DFT results

HSE06 hybrid DFT run on InAl6P7 (space group R3m, rhombohedral) finished: V/N = 21.2 A^3/atom
vdW-DF-C09 run on SnH3Br (space group Pmn2_1, orthorhombic) finished: computed bandgap = 3.51 eV
DFT (PBEsol) run on CoNi2In3 (space group P-3m1, trigonal) finished: average DOS within approximately ±0.2 eV of the Fermi level = 0.721 states/eV per atom, degree of spin polarisation around EF = -25.88 %, largest local spin magnetic moment μ_spin = 0.495 Bohr magnetons, MAE (positive for easy axis) = 0.001 meV per atom, MAE density (easy axis if positive) = 0.013 MJ/m³, orbital magnetic moment μL of the most magnetic species = 0.053 Bohr magnetons
DFT (PBEsol) run on La3CuPbS7 (space group P6_3, hexagonal) finished: C13 = 45.05 GPa, C33 = 72.50 GPa, C44 = 31.04 GPa, Voigt-Reuss-Hill Poisson ratio ν_VRH = 0.290, longitudinal sound speed in the polycrystalline material = 4.216 km s⁻¹, transverse elastic wave velocity in the polycrystal = 2.294 km s⁻¹
HSE06 hybrid DFT run on Ti3Rh (space group Cmcm, orthorhombic) finished: V/N = 15.6 A^3/atom
vdW-DF2 run on LiFeBr2I2 (space group C2, monoclinic), -0.75% biaxial strain in the (001) plane finished: net magnetization = 0.00 Bohr magnetons per atom
MACE-MPA-0 (machine-learned potential) run on Zr3TiO (space group Pm-3m, cubic) finished: lowest optical-branch frequency at the BZ center (negative for an imaginary mode) = 106.6 cm⁻¹
mBEEF run on Ru3NiAl4 (space group Cmmm), +1.6% uniaxial strain along [001], other dimensions held finished: average DOS within approximately ±0.2 eV of the Fermi level = 0.453 states/eV per atom
DFT (PBEsol) run on Ba3SrMg2Si4O14 (space group Cm), +2% uniaxial strain along [010] finished: computed min. direct gap = 4.549 eV
DFT-LDA run on CdMnSe2 (space group Cm, monoclinic), +1.6% biaxial strain in the (001) plane, other dimensions held finished: net magnetization = 0.00 Bohr magnetons per atom
DFT (PBEsol) run on CaCoPtSi2 (space group I-4m2, tetragonal) finished: E_f = -0.81 eV/atom
GW (G0W0@r2SCAN) run on Ag2GeS3 (space group Cmc2_1, orthorhombic), +0.8% biaxial strain in the (100) plane finished: computed bandgap = 1.61 eV; vs experiment: unstrained Ag2GeS3 (Cmc21): band gap 1.98 eV (optical absorption edge)